First-principles data

[r²SCAN] Fe3Ir (Fm-3m): maximum local moment m_max = 3.08 μ_B, magnetic polarization J = 2.19 T, magnitude of the spin polarisation of the Fermi-level density of states = 19 %, energy gain of the FM state over the most stable alternative spin configuration = 178 meV per magnetic atom
[r²SCAN] Mn2Pd5Cu (I4/mmm): maximum local moment m_max = 4.14 μ_B, magnetic polarization J = 0.93 T, magnitude of the spin polarisation of the Fermi-level density of states = 31 %, energy gain of the FM state over the most stable alternative spin configuration = 8 meV per magnetic atom
[r²SCAN] FeCo₅ (Cmmm, no. 65): maximum local moment m_max = 2.95 μ_B, magnetic polarization J = 2.10 T, magnitude of the spin polarisation of the Fermi-level density of states = 55 %, energy gain of the FM state over the most stable alternative spin configuration = 153 meV per magnetic atom
[r²SCAN] Bi₄Ru₆O₁₉ (P1, no. 1): maximum local moment m_max = 0.92 μ_B, magnetic polarization J = 0.00 T
[r2SCAN+U] CoSn(BO₃)₂ (R3̄, no. 148) (remark: the magnetic order is undecided): maximum local moment m_max = 2.66 μ_B, magnetic polarization J = 0.36 T, energy gain of the FM state over the most stable alternative spin configuration = 0.0 meV per magnetic atom; vs measured: saturation moment per atom = 0.213 μB (powder, in a saturating field, 1.8 K, saturation magnetization in fields up to 14 T)
[r²SCAN] YCo3Ni2 (P6/mmm): maximum local moment m_max = 1.87 μ_B, magnetic polarization J = 0.83 T, magnitude of the spin polarisation of the Fermi-level density of states = 65 %, energy gain of the FM state over the most stable alternative spin configuration = 44 meV per magnetic atom
[r²SCAN] Fe₄RhGe (P4/mmm, no. 123) (remark: the magnetic order is undecided): maximum local moment m_max = 3.13 μ_B, magnetic polarization J = 0.00 T, magnitude of the spin polarisation of the Fermi-level density of states = 0.00 %, energy gain of the FM state over the most stable alternative spin configuration = -1 meV per magnetic atom
[r²SCAN] CsMnH3 (P63/mmc): maximum local moment m_max = 3.57 μ_B, magnetic polarization J = 0.00 T, energy gain of the FM state over the most stable alternative spin configuration = -66 meV per magnetic atom
[r²SCAN] MnRuGe (C2/m, no. 12): maximum local moment m_max = 3.65 μ_B, magnetic polarization J = 0.09 T, magnitude of the spin polarisation of the Fermi-level density of states = 23 %, energy gain of the FM state over the most stable alternative spin configuration = -26 meV per magnetic atom
[r2SCAN+U+rVV10] Bi₁₇W₃O₃₄ (P1, no. 1) (remark: the magnetic order is undecided): maximum local moment m_max = 0.34 μ_B, magnetic polarization J = 0.01 T, energy gain of the FM state over the most stable alternative spin configuration = 0.0 meV per magnetic atom
[r²SCAN] K6CoSe4 (P63mc): maximum local moment m_max = 2.44 μ_B, magnetic polarization J = 0.00 T, energy gain of the FM state over the most stable alternative spin configuration = -2 meV per magnetic atom
[r2SCAN+U] ScCrAsO₆ (Cc, no. 9): maximum local moment m_max = 1.70 μ_B, magnetic polarization J = 0.25 T, energy gain of the FM state over the most stable alternative spin configuration = 2 meV per magnetic atom
[r²SCAN] MgWF6 (R-3) (remark: the magnetic order is undecided): maximum local moment m_max = 0.94 μ_B, magnetic polarization J = 0.22 T
[r2SCAN+U] RaCaCrF₇ (P2₁/c, no. 14) (remark: the magnetic order is undecided): maximum local moment m_max = 2.39 μ_B, magnetic polarization J = 0.24 T, energy gain of the FM state over the most stable alternative spin configuration = 0.0 meV per magnetic atom
[r²SCAN] W₃Mn₂ (P4/mmm, no. 123): maximum local moment m_max = 2.46 μ_B, magnetic polarization J = 0.47 T, magnitude of the spin polarisation of the Fermi-level density of states = 59 %, energy gain of the FM state over the most stable alternative spin configuration = 25 meV per magnetic atom
[r²SCAN] Sr₂GaIrO₆ (C2/m, no. 12) (remark: the magnetic order is undecided): maximum local moment m_max = 0.81 μ_B, magnetic polarization J = 0.20 T, magnitude of the spin polarisation of the Fermi-level density of states = 100 %, energy gain of the FM state over the most stable alternative spin configuration = 0.0 meV per magnetic atom
[r²SCAN] Mn2InW3Se8 (Cm) (remark: the magnetic order is undecided): maximum local moment m_max = 4.31 μ_B, magnetic polarization J = 0.04 T
[r²SCAN] Co5Ru (Amm2): maximum local moment m_max = 1.99 μ_B, magnetic polarization J = 1.62 T, magnitude of the spin polarisation of the Fermi-level density of states = 48 %, energy gain of the FM state over the most stable alternative spin configuration = 14 meV per magnetic atom
[r²SCAN] FeCo₂ (P4/mmm, no. 123): maximum local moment m_max = 3.01 μ_B, magnetic polarization J = 2.30 T, magnitude of the spin polarisation of the Fermi-level density of states = 62 %, energy gain of the FM state over the most stable alternative spin configuration = 219 meV per magnetic atom
[r²SCAN] WCrB₂ (Amm2, no. 38): maximum local moment m_max = 1.53 μ_B, magnetic polarization J = 0.00 T, magnitude of the spin polarisation of the Fermi-level density of states = 0.00 %, energy gain of the FM state over the most stable alternative spin configuration = -65 meV per magnetic atom
[r²SCAN] Mn4Co3Ni3Si2 (P-6m2): maximum local moment m_max = 3.83 μ_B, magnetic polarization J = 1.69 T, magnitude of the spin polarisation of the Fermi-level density of states = 34 %, energy gain of the FM state over the most stable alternative spin configuration = 15 meV per magnetic atom
[r²SCAN] Co7Pt (Fm-3m): maximum local moment m_max = 2.04 μ_B, magnetic polarization J = 1.74 T, magnitude of the spin polarisation of the Fermi-level density of states = 68 %, energy gain of the FM state over the most stable alternative spin configuration = 126 meV per magnetic atom
[r²SCAN] B2 YIr (Pm-3m) (remark: the magnetic order is undecided): maximum local moment m_max = 0.22 μ_B, magnetic polarization J = 0.00 T, magnitude of the spin polarisation of the Fermi-level density of states = 0.00 %, energy gain of the FM state over the most stable alternative spin configuration = -3 meV per magnetic atom
[r²SCAN] Ca₂RuIrO₆ (C2/m, no. 12): maximum local moment m_max = 1.04 μ_B, magnetic polarization J = 0.00 T, magnitude of the spin polarisation of the Fermi-level density of states = 0.00 %, energy gain of the FM state over the most stable alternative spin configuration = -96 meV per magnetic atom